r2SCAN meta-GGA gives dhcp palladium (-1.6% uniaxial strain along [11-20]) a volume per atom of 14.9 Å³/atom. In the lab, unstrained Pd (Fm-3m) shows a volume of 14.75 Å³/atom (diffraction).
vdW-DF2 gives ordered ZrW0.5Mo1.5 in R-3m a volume per atom of 19.5 Å³/atom.
HSE06 hybrid DFT predicts that Cd1 S1 Te2 Zn2 in I-4m2 (-3% uniaxial strain along [001]) has a volume per atom of 27.4 Å³/atom.
HSE06 hybrid DFT predicts that Co4 Fe1 Ge3 in P4/mmm has a volume per atom of 12.1 Å³/atom.
DFT (PBEsol) gives ordered Mg0.4Zn0.6S0.4Te0.6 in R3m a volume per atom of 25.9 Å³/atom.
HSE06 hybrid DFT gives stannite-type Cu2CdSiTe4 (+1.5% biaxial strain in the (001) plane) a volume per atom of 28.6 Å³/atom.
MS-B86bl gives Al2 Sr1 Zn2 in Fmmm a volume per atom of 20.8 Å³/atom.
DFT (PBEsol) gives Ag2 Cd1 Ce1 in Fm-3m a volume per atom of 21.3 Å³/atom.
MACE-MPA-0 (machine-learned potential) predicts that ordered Na0.25K0.75Br in Cmmm has a volume per atom of 35.2 Å³/atom.
TPSS gives Ir1 Mg1 Ru1 Ta1 in F-43m a volume per atom of 15.2 Å³/atom.
HISS gives As4 Cd1 Ga1 In1 Sn1 in I-4 a volume per atom of 26.4 Å³/atom.
PET-OMat-S+D3(BJ) (machine-learned potential) gives NaSbTe2 in P4mm a volume per atom of 30.1 Å³/atom.
HSE06 hybrid DFT predicts that Hf1 In1 Ir1 Mg1 in F-43m has a volume per atom of 17.5 Å³/atom.
PET-OMat-S (machine-learned potential) gives Fe2 Ir1 Ru1 Sn4 Sr2 in C222 a volume per atom of 22.7 Å³/atom.
N12 gives LiAgHgSiSe3Te in P1 a volume per atom of 26.0 Å³/atom.
BEEF-vdW predicts that La1 Ni1 Ti2 in P4/mmm has a volume per atom of 19.2 Å³/atom.
DFT (PBEsol) gives Ba3 S2 Se1 in P-3m1 a volume per atom of 32.8 Å³/atom.
mBEEF gives half-Heusler TiPtGe (+1.6% biaxial strain in the (001) plane) a volume per atom of 17.5 Å³/atom.
PET-OMat-S (machine-learned potential) predicts that Cu2 P2 Zr1 in P-3m1 has a volume per atom of 15.6 Å³/atom.
SevenNet-0 (machine-learned potential) gives Ni2 W1 in Immm (+2% biaxial strain in the (001) plane) a volume per atom of 12.7 Å³/atom.
PBEsol+U predicts that Cs2Mg2SnTe4 in C2/m has a volume per atom of 36.9 Å³/atom.
DFT (PBEsol) gives ordered Hf0.5Ti0.5Ta4Mo in P-1 a volume per atom of 17.4 Å³/atom.
r2SCAN meta-GGA predicts that Heusler YPd2Sn has a volume per atom of 19.2 Å³/atom. Experimentally, it has a volume of 18.96 Å³/atom (diffraction).
DFT (PBEsol) gives TiGa2Al in I4/mmm a volume per atom of 15.2 Å³/atom.
rev-vdW-DF2 predicts that Pt1 S7 Sn3 Te1 in R3m has a volume per atom of 24.9 Å³/atom.
MACE-MPA-0 (machine-learned potential) gives RbKO6 in C2/m (remark: doubtful: it relaxed to a cell whose proportions differ from the given one's by over 8%) a volume per atom of 18.9 Å³/atom.
r2SCAN meta-GGA gives sphalerite zinc monoselenide a volume per atom of 22.7 Å³/atom. Experimentally, it has a volume of 22.76 Å³/atom (diffraction).
DFT (PBEsol) gives HfTa3CN3 in P3m1 a volume per atom of 10.8 Å³/atom.
PET-MAD-S 1.6 (machine-learned potential) gives rock-salt ZnO in Fm-3m (-0.75% uniaxial strain along [001]) a volume per atom of 9.7 Å³/atom. As measured, unstrained ZnO (P63mc) has a volume of 11.90 Å³/atom (298 K, diffraction).
PBE0 predicts that Li2CdCl2Br2 in Cmmm has a volume per atom of 23.0 Å³/atom.
r2SCAN+D3(BJ) predicts that ordered InTe0.5Se0.5 in Cm (remark: doubtful: it relaxed to a cell whose proportions differ from the given one's by over 8%) has a volume per atom of 30.1 Å³/atom.
SevenNet-0 (machine-learned potential) predicts that SrCo3Ga2 in P6/mmm has a volume per atom of 16.0 Å³/atom.